compound, symmetry, case, theory, volume [Å^3/atom], measured
ZrCu3S4, "P-43m, no. 215", -, PET-OMat-S (machine-learned potential), 21.8, -
C20H16Cl4Cu4N4, "P-1, no. 2", -, r²SCAN+D3(BJ), 11.1, "volume 11.92 Å³/atom (293 K, diffraction)"
LaOsAl4, "Pmma, no. 51", -, MACE-MPA-0 (machine-learned potential), 19.2, -
Pt3AgCd2, "P4/mmm, no. 123", -, PET-OMAD-S (machine-learned potential), 16.3, -
cubic BaNbO3, -, -, PBEsol, 13.5, volume 13.18 Å³/atom (diffraction)
Ni2AuCuIn8, "P422, no. 89", -, r²SCAN+rVV10, 19.2, -
WNb3S4Se2Te2, "P3m1, no. 156", -, r²SCAN+D3(BJ), 21.4, -
TaMoSi2C4, "P3m1, no. 156", "ordered, space group P3m1, 30% unlike pairs", PBEsol, 11.8, -
Pb2Ge3HgTe6, C2/m, -, r²SCAN, 29.7, -
Ga2Al2As3Sb, R3m, -, GFN1-xTB (tight binding), 23.9, -
C12H12Sb2S2, "P-1, no. 2", at 3 GPa, r²SCAN+rVV10, 10.7, -
MoCuAl2, "P4/mmm, no. 123", (100) in-plane biaxial strain of +2.4%, LDA, 13.7, -
Na2LiCa6N3Te3, C2/m, -, r²SCAN, 21.6, -
PbSi4O9, "P-6c2, no. 188", -, TM, 12.0, -
Ti3Mo13, "Amm2, no. 38", -, EAM (force field), 15.9, -
Ga3PAs2, I-4m2, -, r²SCAN+D3(BJ), 21.8, -